Simulation summary

TePCl in P3m1; LDA (remark: without LO-TO splitting); ω_max(Γ) 357 cm⁻¹
MgI2, sheet; MS2; calculated min. direct gap 4.648 eV
SrCu2GeS4 in P3221; r²SCAN; volume per atom 20.7 Å³ per atom; vs expt.: SrCu2GeS4 (P32): volume 20.81 Å³/atom (diffraction)
RhRu6Pt in P-6m2, on the lattice of RhCo6Pt; GGA-PBEsol; K_0 687 GPa
Ge2HfCl7F in Cm; HSE; calculated VBM–CBM gap 3.93 eV
Ti3Sn in Pm-3m, +2.25% shear strain between [110] and [001]; GGA-PBEsol (remark: doubtful); average Fermi velocity 1.910 10⁵ m/s
Ir3B2 in Imma, -0.5% uniaxial strain along [001]; r²SCAN; lattice constant a 2.844 Å; unit cell dimension b 5.728 Å; unit-cell edge length c 14.44 Å; ρ 16.89 g cm⁻³; average nearest-neighbor distance 2.113 Å; shortest Ir–X distance (X in the first shell) 2.065 Å
Ca3Ag2Sn2As4 in P-3m1, +0.5% biaxial strain in the (0001) plane; r2SCAN+rVV10; density of states N(E) averaged over approximately E_F ± 0.4 eV 0.133 states/eV per atom; ΔE vs. the undeformed cell 0.533 meV atom⁻¹; average in-plane stress (tensile positive) 0.734 GPa
Ti3N2 in R-3c, on the lattice of Zr3N2; LDA; density of states N(E) averaged over approximately E_F ± 0.2 eV 0.647 states/eV per atom
Li2BrI in P4/mmm; WC+SOC; calculated VBM–CBM gap 4.13 eV
ZnInSbTe in R3m, on the lattice of ZnInAsTe; r²SCAN; harmonic average of the effective mass of holes over crystal directions 0.158 m₀
Ag13In3 in Amm2, +2% uniaxial strain along [100], other dimensions held; r²SCAN; calculated VBM–CBM gap 0.00 eV
CaNbVO6 in P1; mBJ; calculated VBM–CBM gap 3.05 eV
C5H12O4 in I-4, at 6 GPa; rVV10; harmonic average of the effective mass of holes over crystal directions 2.009 m₀
CoAgCu3 in R3m, -1% biaxial strain in the (0001) plane; EAM (force field); ΔE vs. the undeformed cell 1.701 meV atom⁻¹; average in-plane stress (tensile positive) -2.141 GPa
AgMgPS2O2 in C2; SG4; volume per atom 18.4 Å³ per atom